Simulation summary

Q: What does PBEsol+DMFT give for CsCl-type RuSi (uniaxially strained by -3.6% along [111])?
A: The calculated band gap is 0.00 eV.
Measurements on unstrained RuSi (P213) find a band gap of 0.26 eV (electrical transport).

Task: estimate the GW (G₀W₀@HSE06) result for ordered Mg₀.₅Cd₀.₂₅Zn₀.₂₅Te (Pmm2) (+2.25% [010]/[100] shear strain).
Answer: calculated band gap 2.85 eV

Q: What does WC give for HfAu₆Ga (P4/mmm)?
A: The density of states within about 0.2 eV of the Fermi level is 0.411 states/eV per atom.

Task: estimate the r2SCAN result for Ag₂O₃ (Fdd2) (-2% (100) biaxial strain).
Answer: lowest optical phonon at the zone centre (negative if imaginary) 108.3 cm⁻¹

Q: What does LDA give for PtIn₆ (P4/mmm) (remark: doubtful: it includes the strain energy of another functional's geometry)?
A: The formation energy is -0.13 eV/atom.

Q: What does PBEsol give for Au₂Cu₂SnIn (I4mm)?
A: The density of states within about 0.2 eV of the Fermi level is 0.285 states/eV per atom.

Q: What does PBEsol give for InGaBAlP4 (Pm) (-3.6% uniaxial strain along [001])?
A: The lowest optical phonon at the zone centre (negative if imaginary) is 58.36 cm⁻¹.

Task: estimate the PET-MAD-S 1.6+D3(BJ) (machine-learned potential) result for Na₂MgBrClI₂ (Immm) (remark: without LO-TO splitting).
Answer: highest zone-center phonon 362 cm-1

Task: estimate the PBEsol result for MgY2ScAs (P4/mmm).
Answer: calculated band gap 0.00 eV

Task: estimate the PET-OMAD-S (machine-learned potential) result for Sc₆ZnGeN₈ (P4̄2m).
Answer: formation energy -1.32 eV/atom

Q: What does PET-OMat-S (machine-learned potential) give for Sr₂Ag₃In (Cm)?
A: The bulk modulus is 37 GPa.

Q: What does PET-OMAD-S (machine-learned potential) give for ZrS₂ (P2₁/m) (remark: without LO-TO splitting)?
A: The highest zone-center phonon is 342 cm-1.
When ZrS2 (1T trigonal (phase I), P-3m1) is measured, the highest zone-centre phonon is 332.7 cm⁻¹ (powder, Raman scattering).

Task: estimate the r2SCAN result for CaHfSe₃ (P1̄).
Answer: calculated smallest direct gap 0.681 eV

Task: estimate the MACE-MPA-0 (machine-learned potential) result for In2Al3As4Sb (Cm).
Answer: lowest optical phonon at the zone centre (negative if imaginary) 48.86 cm⁻¹

Task: estimate the HSE06 result for B20 RuGe (P213) (+1.5% biaxial strain in the (111) plane).
Answer: volume 14.4 Å³/atom

Task: estimate the HSE06+D3(BJ) result for Hf₃Te₂ (I4/mmm) (-0.75% (001) biaxial strain).
Answer: calculated band gap 0.00 eV

Q: What does r2SCAN give for Ru₂Si (Fm3̄m) (under an applied pressure of 8 GPa) (remark: without LO-TO splitting)?
A: The highest zone-center phonon is 424 cm-1.

Q: What does HSE06 give for Mg₃Rh₂PtIn₃ (P6̄2m)?
A: The calculated band gap is 0.00 eV.

Task: estimate the WC result for YMnSi (P4/nmm).
Answer: magnetic moment 0.62 μB/atom

Task: estimate the PET-MAD-S 1.6 (machine-learned potential) result for ordered Sn₀.₂₅Ge₀.₁₂₅Si₀.₆₂₅ (P4̄2m) (+4.5% axial strain along [110] at fixed cross-section).
Answer: energy relative to the unstrained cell 17.99 meV/atom and uniaxial stress, positive in tension 5.293 GPa

Q: What does PET-OMat-S (machine-learned potential) give for B2 IrAl (Pm3̄m) (uniaxially strained by -1.5% along [001]) (remark: without LO-TO splitting)?
A: The highest zone-center phonon is 283 cm-1.

Task: estimate the PBEsol result for Ba₂CuNiO₄ (C2/m) (-3% (001) biaxial strain).
Answer: magnetic moment 0.12 μB/atom

Q: What does OFR2 give for BAl₄Sb₅ (Cm)?
A: The volume is 26.7 Å³/atom.

Task: estimate the LDA result for LiCu₂VSeS₃ (Cm).
Answer: volume 20.1 Å³/atom

Task: estimate the MS2 result for NbO (Pm-3m) (+1% uniaxial strain along [111], other dimensions held).
Answer: density of states within about 0.2 eV of the Fermi level 0.360 states/eV per atom, energy relative to the unstrained cell 1.330 meV/atom and uniaxial stress, positive in tension 4.043 GPa

Task: estimate the SOGGA result for MgAgInSn (P3m1).
Answer: density of states within about 0.2 eV of the Fermi level 0.289 states/eV per atom and mean Fermi velocity 9.529 10⁵ m/s

Q: What does PBEsol give for Ta₃Sn (P4/mmm)?
A: The calculated band gap is 0.00 eV.
Experimentally, Ta3Sn (A15, Pm-3n) has a band gap of 0 eV (a metal, no gap).

Task: estimate the PBEsol result for ordered Ba₀.₅Ca₀.₅Ga₂O₄ (Imm2) (under an applied pressure of 20 GPa) (remark: without LO-TO splitting).
Answer: highest zone-center phonon 827 cm-1

Q: What does r2SCAN give for Ga₂AlN₂Sb (P3m1) (remark: without LO-TO splitting)?
A: The highest zone-center phonon is 742 cm-1.

Q: What does OFR2 give for MgMnPt₂ (Pmmm) (uniaxially strained by +0.75% along [110])?
A: The density of states within about 0.4 eV of the Fermi level is 0.332 states/eV per atom and the largest spin moment on one atom is 3.973 μB.

Q: What does WC give for Al₂CO (I4̄2d)?
A: The calculated band gap is 1.78 eV.

Task: estimate the HSE06+D3(BJ) result for HfSn₂S₃Se₃ (R3).
Answer: volume 23.3 Å³/atom